{"compound": "Ba2 I2 S1", "space_group": "Ibam, no. 72", "system": "+3% strain along [010], no Poisson relaxation", "method": "HSE06@PBE", "calculated smallest valence-to-conduction band gap at the same k-point [eV]": 3.708}
{"compound": "Ca1 Co1 O2", "space_group": "P4/mmm, no. 123", "method": "r²SCAN", "net spin moment [μ_B/atom]": 0.52}
{"compound": "Ba2 O6 Sn1 Ti1", "space_group": "Fm-3m, no. 225", "system": "(001) biaxial strain, ε = +0.8%", "method": "PBEsol", "mass density [g/cm^3]": 6.657, "average nearest-neighbor distance ⟨dNN⟩ [Å]": 2.163, "shortest Ti–X distance (X in the first shell) [Å]": 1.959, "longest center-to-vertex distance in the Ti coordination polyhedron [Å]": 1.987, "strain along the (001) plane normal [%]": -0.523}
{"compound": "Nd2 O7 V2", "space_group": "Fd-3m, no. 227", "system": "(001) biaxial strain, ε = -1.5%", "method": "PET-OMat-S (machine-learned potential)", "strain energy Es [meV/atom]": 5.513, "avg. in-plane stress (+ = tension) [GPa]": -4.763}
{"compound": "ordered W₀.₅Mo₀.₅Se₂", "system": "sheet, -0.75% in-plane uniaxial strain perpendicular to the shortest lattice vector", "method": "PET-MAD-S 1.6 (machine-learned potential)", "min. optical phonon freq. at Γ (imag. as negative) [cm⁻¹]": 102.2}
{"compound": "Co1 Ru1 Si4", "space_group": "P4/mmm, no. 123", "method": "PET-OMat-S (machine-learned potential)", "elastic tensor component C44 [GPa]": 72.77, "ν_VRH": 0.369, "polycrystalline P-wave velocity [km/s]": 6.346, "speed of sound (shear waves, polycrystal) [km/s]": 2.896, "Debye temperature ΘD from the average sound velocity [K]": 402.5}
{"compound": "Cr1 Hf3 N6 Ti2", "space_group": "Pm, no. 6", "method": "PBEsol", "V/N [Å3/atom]": 10.2}
{"compound": "S2 Se2 V1 W1", "space_group": "P3m1, no. 156", "system": "biaxially strained by +2% in the (0001) plane, cell otherwise fixed", "method": "PBE+rVV10L", "net spin moment [μ_B/atom]": 0.14}
{"compound": "Au1 O3 Sc1", "space_group": "C2/c, no. 15", "method": "SevenNet-l3i5 (machine-learned potential)", "min. optical phonon freq. at Γ (imag. as negative) [cm⁻¹]": 93.37}
{"compound": "As1 Ga2 N3 Sb2", "space_group": "Cm, no. 8", "method": "PET-OMAD-S (machine-learned potential)", "remark": "without LO-TO splitting", "highest phonon wavenumber at q = 0 (without LO–TO splitting) [cm⁻¹]": 727}
{"compound": "hcp Ni", "space_group": "P6₃/mmc, no. 194", "system": "spin-restricted", "method": "PBE", "V/N [Å3/atom]": 10.9, "lab value": "Ni (Fm-3m): volume 10.94 Å³/atom (293 K, diffraction)"}
{"compound": "Ga3AlPSb3", "space_group": "P3m1", "system": "on the lattice of Ga3AlAsSb3", "method": "PBE", "D(E) averaged from about 0.2 eV below to about 0.2 eV above EF [states/eV per atom]": 0.062}
{"compound": "Cr1 Cu1 Fe1 Ga1", "space_group": "P4mm, no. 99", "system": "at a pressure of 16 GPa", "method": "PBEsol", "net spin moment [μ_B/atom]": 0.00}
{"compound": "N5 Nb3 Ta1 V1", "space_group": "Cm, no. 8", "system": "(001) biaxial strain, ε = -1.2%", "method": "r²SCAN", "a-axis lattice constant [Å]": 7.502, "b lattice parameter [Å]": 2.884, "cell length c [Å]": 9.934, "mass density [g/cm^3]": 9.399, "average nearest-neighbor distance ⟨dNN⟩ [Å]": 2.155, "shortest Nb–X distance (X in the first shell) [Å]": 2.139}
{"compound": "P3 Sn1", "space_group": "R-3m, no. 166", "system": "+4.5% strain applied along the [0001] axis", "method": "r²SCAN", "min. optical phonon freq. at Γ (imag. as negative) [cm⁻¹]": 78.25}
{"compound": "N5 Sc4 Y1", "space_group": "I4/m, no. 87", "system": "(110) biaxial strain, ε = -1%", "method": "PBEsol", "a-axis lattice constant [Å]": 7.173, "cell length c [Å]": 4.521, "mass density [g/cm^3]": 4.837, "average nearest-neighbor distance ⟨dNN⟩ [Å]": 2.203, "shortest Sc–X distance (X in the first shell) [Å]": 2.180, "longest center-to-vertex distance in the Sc coordination polyhedron [Å]": 2.295}
{"compound": "epsilon-Cu3Sn", "space_group": "Pmmn", "system": "-3% uniaxial strain along [001]", "method": "PBE+D3(BJ)", "D(E) averaged from about 0.2 eV below to about 0.2 eV above EF [states/eV per atom]": 0.252}
{"compound": "Ge2 O7 Y2", "space_group": "C2/m, no. 12", "method": "PBEsol", "V/N [Å3/atom]": 14.0, "lab value": "Ge2 O7 Y2 (P43212): volume 13.01 Å³/atom (295 K, diffraction)"}
{"compound": "ordered Mg₀.₅Zn₀.₅Te", "space_group": "P3m1, no. 156", "system": "(11-20) biaxial strain, ε = +3%", "method": "PBE", "calculated smallest valence-to-conduction band gap at the same k-point [eV]": 1.093}
{"compound": "C2 Cd1 Sc4 Sn1", "space_group": "P-6m2, no. 187", "method": "PBE", "ΔHf [eV atom⁻¹]": -0.63}
{"compound": "Ga1 In1 O3", "space_group": "I4/mcm, no. 140", "method": "SevenNet-0 (machine-learned potential)", "V/N [Å3/atom]": 11.4, "lab value": "Ga1 In1 O3 (P63/mmc): volume 11.42 Å³/atom (diffraction)"}
{"compound": "Ba2TiRuO6", "space_group": "P4/mmm", "system": "-1% biaxial strain in the (001) plane", "method": "LDA", "D(E) averaged from about 0.2 eV below to about 0.2 eV above EF [states/eV per atom]": 0.376}
{"compound": "HgO", "space_group": "P3221", "system": "+0.75% uniaxial strain along [1-100]", "method": "MACE-MPA-0+D3(BJ) (machine-learned potential)", "strain energy Es [meV/atom]": 0.140, "uniaxial tensile stress (negative in compression) [GPa]": 0.354}
{"compound": "ordered Ge₀.₇₅Si₀.₂₅O₂", "space_group": "P2/m, no. 10", "method": "HSE06@PBE", "calculated Eg [eV]": 3.99}
{"compound": "H1 I1 Na1 Rb1", "space_group": "P4mm, no. 99", "method": "PBE", "elastic tensor component C11 [GPa]": 23.49, "elastic tensor component C12 [GPa]": 5.07, "elastic tensor component C13 [GPa]": 4.25, "elastic tensor component C33 [GPa]": 24.57, "elastic tensor component C44 [GPa]": 0.16}
{"compound": "Hf2 N4 Nb1 Zr1", "space_group": "P2/m, no. 10", "system": "(001) biaxial strain, ε = -2.4%", "method": "PBE", "V/N [Å3/atom]": 11.3}
{"compound": "Ge1 O4 Ti1", "space_group": "Cmmm, no. 65", "method": "PBE", "ΔHf [eV atom⁻¹]": -2.32}
{"compound": "Mo1 Se3 Y1", "space_group": "P3m1, no. 156", "method": "PBE+D3(BJ)", "calculated Eg [eV]": 0.00}
{"compound": "V2O5", "space_group": "Pbam", "method": "PBE", "V/N [Å3/atom]": 14.6, "lab value": "V2O5 (Pmmn): volume 12.80 Å³/atom (292 K, diffraction)"}
{"compound": "Zr2GeSiO8", "space_group": "I-4", "system": "+1% biaxial strain in the (100) plane", "method": "rigid-ion Morse (force field)", "V/N [Å3/atom]": 10.4}
{"compound": "Fe2CoPtNi8", "space_group": "Amm2", "system": "-2.4% uniaxial strain along [001]", "method": "PET-OMat-S (machine-learned potential)", "strain energy Es [meV/atom]": 5.489, "uniaxial tensile stress (negative in compression) [GPa]": -6.721}
{"compound": "F3 V1", "space_group": "R-3c, no. 167", "method": "PBEsol", "D(E) averaged from about 0.4 eV below to about 0.4 eV above EF [states/eV per atom]": 0.632, "degree of spin polarisation around EF [%]": 100, "largest on-site spin moment [μB]": 1.876}